Simulation summary

According to HSE06, ordered AcSb<sub>0.5</sub>P<sub>0.5</sub> [P6<sub>3</sub>/mmc, hexagonal] has a calculated bandgap of 0.1 eV.
At the HSE06 level, Mg<sub>4</sub>InPTe<sub>4</sub> [Cmc2<sub>1</sub>, orthorhombic] shows a V/N of 32 Å3/atom.
According to HSE06+D3, Rb<sub>2</sub>(NO<sub>2</sub>)Br [Pbca, orthorhombic] has a calculated minimum direct band gap of 4.63 eV, a calculated band gap with SOC of 4.60 eV, a volumetric mass density of 3.09 g/cm3 and an energy above the convex hull of competing phases of 17 meV per atom.
At the r2SCAN level, CrSi<sub>2</sub>P<sub>4</sub> [R3m, rhombohedral] shows a V/N of 19 Å3/atom.
According to r2SCAN, Pd<sub>2</sub>SbTe<sub>2</sub> [P6<sub>3</sub>/mmc, hexagonal] has a calculated bandgap of 0.0 eV.
At the a fit to the RPA's screening (on r2SCAN's bands) level, ScSb3O6(PO4)2 [R-3m] shows a range-separation parameter of the model dielectric function of 1.38 Å⁻¹.
According to r2SCAN+rVV10, a (100)-oriented surface of Ag<sub>13</sub>Cu<sub>10</sub>Te<sub>3</sub>I<sub>21</sub> [Pmm2, orthorhombic] has a surface energy γ of 0.2 J m⁻².
At the r2SCAN level, a (001)-oriented surface of ScCrO<sub>4</sub>Cl [C2/m, monoclinic] (on: cation) shows a ΔE<sub>ads</sub>(CO) at a metal/metalloid cation site of -0.36 eV, a ΔE<sub>ads</sub>(H<sub>2</sub>O) at a metal/metalloid cation site of -0.85 eV and an adsorption energy difference (CO minus H<sub>2</sub>O) at a metal or metalloid cation site of 0.48 eV.
According to r2SCAN, copper metaborate (CuB2O4) [No. 56] has a V/N of 9 Å3/atom. Experimentally, CuB2O4 (I-42d) has a volume of 8.90 Å³/atom (diffraction).
According to r2SCAN+rVV10, the (10-14) surface of calcite-type InBO3 [R-3c] (atoms: relaxed in HSE06, against: InP) has a semilocal ionisation potential IP = E<sub>vac</sub> − E<sub>V</sub> of 7.66 eV and an electron affinity E<sub>ea</sub> calculated with a semilocal XC functional of 4.04 eV.
At the r2SCAN level, A15 Mo3Ge [Pm-3n] shows a bulk modulus of 253 GPa.
At the HSE06+D3 level, CsBeSbSiTe<sub>2</sub> [P222<sub>1</sub>, orthorhombic] shows a volumetric mass density of 5.09 g/cm3 and an energy above the convex hull of competing phases of 328 meV per atom.